Simulation summary

Measurements on unstrained PbO (α, P4/nmm) find a density of 9.13 g/cm³. PbO in Pmn21, orthorhombic (+1.5% (010) biaxial strain) was studied in rev-vdW-DF2, where its lattice parameter along the a axis equals 3.581 Å, its cell length b equals 5.996 Å, its unit-cell parameter c equals 3.624 Å, its crystal density equals 9.527 g/cm3, its average nearest-neighbor distance equals 2.248 Å and its shortest O–neighbor distance in the first coordination shell equals 2.248 Å.

Au5VY3 in R-3, rhombohedral was studied in DFT-PBE, where its lattice parameter along the a axis equals 8.558 Å and its unit-cell parameter c equals 18.17 Å.

Within DFT-PBE, AlGaIn2P2As2 in Pm, monoclinic is found to have a lattice parameter along the a axis of 6.775 Å, a cell length b of 4.110 Å, a unit-cell parameter c of 7.152 Å, a crystal density of 4.487 g/cm3, an average nearest-neighbor distance of 2.466 Å and an interaxial angle β in the conventional cell of 90.28 °.

As measured, ZrAl3 (tetragonal, I4/mmm) at ambient pressure has a density of 4.1 g/cm³. As measured, ZrAl3 (I4/mmm) at ambient pressure has a = 4.014, c = 17.315 Å (powder X-ray diffraction). Within DFT-r2SCAN, D023 ZrAl3 in I4/mmm (at 10 GPa) is found to have a lattice parameter along the a axis of 3.900 Å, a unit-cell parameter c of 16.74 Å, a crystal density of 4.491 g/cm3, an average nearest-neighbor distance of 2.758 Å, a shortest Zr–neighbor distance in the first coordination shell of 2.759 Å and a distance from Zr to its farthest first-shell neighbor of 2.935 Å.

When GaCuSe2 (I-42d) is measured, a = 5.61, c = 11 Å (chalcopyrite, 298 K) and the density is 5.45 g/cm³ (chalcopyrite). chalcopyrite GaCuSe2 in I-42d, tetragonal was studied in DFT-r2SCAN, where its lattice parameter along the a axis equals 5.611 Å, its unit-cell parameter c equals 11.10 Å, its crystal density equals 5.534 g/cm3 and its average nearest-neighbor distance equals 2.415 Å.

Within DFT-r2SCAN, GeSn7 in P-43m is found to have a lattice parameter along the a axis of 6.459 Å, a crystal density of 5.569 g/cm3, an average nearest-neighbor distance of 2.751 Å, a shortest Ge–neighbor distance in the first coordination shell of 2.704 Å and a distance from Ge to its farthest first-shell neighbor of 2.704 Å.

GeSi13 in R3m (-1% biaxial strain in the (0001) plane) was studied in DFT-PBE, where its lattice parameter along the a axis equals 3.842 Å, its unit-cell parameter c equals 66.75 Å, its crystal density equals 2.555 g/cm3, its average nearest-neighbor distance equals 2.359 Å, its shortest Si–neighbor distance in the first coordination shell equals 2.356 Å and its distance from Si to its farthest first-shell neighbor equals 2.420 Å.

Within DFT-PBEsol, ZrNb3O8 in I-42m, tetragonal (+0.75% (110) biaxial strain) (remark: doubtful: the cells may differ in a second way, such as a distortion that only some of them made, so their differences needn't come from the stated change) is found to have a lattice parameter along the a axis of 4.980 Å, a crystal density of 6.545 g/cm3, an average nearest-neighbor distance of 2.008 Å, a shortest Nb–neighbor distance in the first coordination shell of 1.926 Å, a distance from Nb to its farthest first-shell neighbor of 2.104 Å and an out-of-plane strain ε_⊥ for the (110) orientation of -2.035 %.